| Crystal | Space group | Case | Method | Result | experiment |
|---|---|---|---|---|---|
| trigonal manganese dichloride | P-31m | - | r²SCAN | calculated density 3.21 g cm⁻³; energy above the convex hull of competing phases 21 meV per atom; atomisation energy per atom 3.54 eV atom⁻¹ | MnCl2 (R-3m): density 2.93 g/cm³, cohesive energy 240.4 kcal/mol, or 3.475 eV per atom |
| monoclinic La6Ru3I2 | C2/m | - | r²SCAN | calculated density 6.04 g cm⁻³; energy above the convex hull of competing phases 47 meV per atom; atomisation energy per atom 4.77 eV atom⁻¹; N(EF) 0.49 per eV per atom | - |
| monoclinic K3CoS3 | C2/m | - | PBE | average volume per atom 28 Å³/atom | - |
| orthorhombic LaMnB4C | Cmmm | - | r²SCAN | magnetic moment 0.0 Bohr magnetons per atom | - |
| rhombohedral Li3W2N4 | R-3m | - | r²SCAN | average volume per atom 9 Å³/atom | - |
| rhombohedral NaHg4As3 | R-3m | - | r²SCAN | magnetic moment 0.0 Bohr magnetons per atom | - |
| trigonal CsPbBiF6 | P3m1 | - | PBE0 | average volume per atom 20 Å³/atom | - |
| orthorhombic europium diiodide | Pnma | - | r2SCAN+rVV10 | largest local moment 6.95 μB; μ0M 0.74 T; energy of the lowest non-ferromagnetic order relative to the ferromagnetic state 2 meV per magnetic atom | - |
| hexagonal Ca4OF6 | P6_3mc | - | DD-r2SCANH | DD-r²SCANH direct–fundamental gap difference Eg,dir − Eg 0.16 eV | - |
| orthorhombic MgAlBO4 | Pnma | - | r²SCAN | calculated density 3.46 g cm⁻³; energy above the convex hull of competing phases -12 meV per atom; atomisation energy per atom 6.29 eV atom⁻¹ | density 3.46 g/cm³ (sinhalite, single crystal) |
| Cs4I3Cl | P4/mmm | - | a learned potential, at 300 K with vibrations, on a structure that the potential relaxed and DFT didn't | vibrationally corrected equilibrium volume at 300 K (machine learning interatomic potential) 44.26 Å³/atom | - |
| rhombohedral Li4NbBN4 | R-3m | - | a learned potential, on a structure that the potential relaxed and DFT didn't | V_MLIP (MLIP-relaxed geometry, not DFT-relaxed) 9.94 Å³/atom; MLIP formation energy (MLIP-relaxed structure, no DFT relaxation) -0.757 eV atom⁻¹; MLIP energy above competing phases (MLIP-relaxed structure, no DFT relaxation) 215 meV per atom | - |
| ZrMoP | Pnma | - | r²SCAN | calculated density 7.51 g cm⁻³; energy above the convex hull of competing phases 79 meV per atom; atomisation energy per atom 5.90 eV atom⁻¹; N(EF) 0.74 per eV per atom | - |
| monoclinic Tl2AgCuS2 | P2/m | - | optB86b-vdW | E_form -0.2 eV atom⁻¹ | - |
| hexagonal MoReC | P6_3mc | - | r²SCAN | theoretical Eg 0.0 eV | - |
| NaV7O8 | Fm-3m | - | r²SCAN | magnetic moment 0.0 Bohr magnetons per atom | - |
| CsLuTiO4 | P4/nmm | - | HSE06 | theoretical smallest direct gap 3.60 eV; calculated density 6.31 g cm⁻³; energy above the convex hull of competing phases 70 meV per atom | - |
| Zn(OH)2 | Cmc21 | no spin | r2SCAN+rVV10 | E_form -1.3 eV atom⁻¹ | Zn(OH)2 (beta): formation enthalpy -1.3306 eV/atom (298 K) |
| monoclinic MoO(PO4) | Cc | - | r2SCAN+U | average volume per atom 12 Å³/atom | volume 12.23 Å³/atom (300 K, diffraction) |
| KBa3Nd2Zn12 | Imm2 | - | r²SCAN | average volume per atom 25 Å³/atom | - |
| spinel-type Fe2AlO4 | - | - | r2SCAN+U | E_form -2.2 eV atom⁻¹ | - |
| monoclinic ThTiGeO6 | Cm | - | PBEsol | magnetic moment 0.0 Bohr magnetons per atom | - |
| monoclinic CuPtSbS3 | P2_1 | - | r²SCAN | magnetic moment 0.0 Bohr magnetons per atom | - |
| Cs2RbAuGe4 | Pmmn | - | r2SCAN+rVV10 | energy above the convex hull of competing phases 7 meV per atom | - |